First-principles data

InGaS3 (Cmc21) by DD-RSH-CAM -> theoretical VBM–CBM gap 3.2 eV; vs measured: InGaS3 (P61): band gap 2.73 eV (imaging spectroscopic ellipsometry)
Ca2Hg2SiGe (P-6m2) by HSE06 -> electronic density of states near the Fermi level (within about 0.2 eV) 0.171 states/eV per atom, modulus of rigidity (Hill average) 33.87 GPa, Hill Young's modulus E_H 83.18 GPa, C11 134.4 GPa, C12 46.42 GPa, C13 22.77 GPa